DFT results

crystal; space group; system; theory; remark; result; measured
cubic Zr3Ni3Sb4; I-43d; -; HSEsol; doubtful: the step to a band edge, which was taken from another method's bands, may not hold here; calculated direct band gap 0.927 eV; -
rock-salt zirconium carbide; -; +1.5% axial strain in the [001] direction; PET-MAD-S 1.6 (machine-learned potential); -; minimum optical phonon frequency ω_min at the Γ point (imaginary modes negative) 350.2 cm⁻¹; -
cubic TaMo3C4; Pm-3m; -; LDA; doubtful; electronic DOS in a window of about ±0.2 eV centered on the Fermi energy 0.559 states/eV per atom; -
hexagonal KZn4AsO3; P-6m2; -; MACE-MPA-0 (machine-learned potential); -; E_f -1.06 eV/atom; -
CuCrO2; C2/m; -0.5% biaxial strain in the (001) plane; HSE06; -; magnetic moment 0.00 Bohr magnetons per atom; -
SnHfO4; Cmmm; on the lattice of SnGeO4; PBE; -; "average nearest-neighbor distance ⟨dNN⟩ 1.994 Å; mean distance between the hafnium site and the 6 closest atoms 2.018 Å"; -
MnWSb2; P-3m1; at 6 GPa; PBE; -; "crystallographic density Dx 10.94 g/cm^3; average nearest-neighbor distance ⟨dNN⟩ 2.638 Å; minimum first-shell distance around Sb 2.606 Å; maximum first-shell Sb–neighbour separation r_max 2.735 Å; volume change -12.62 %"; -
K2AgVSe4; Fddd; -2% biaxial strain in the (001) plane; SevenNet-0 (machine-learned potential); -; average volume per atom 29.9 A^3/atom; unstrained K2AgVSe4 (Fddd): volume = 28.67 Å³/atom (diffraction)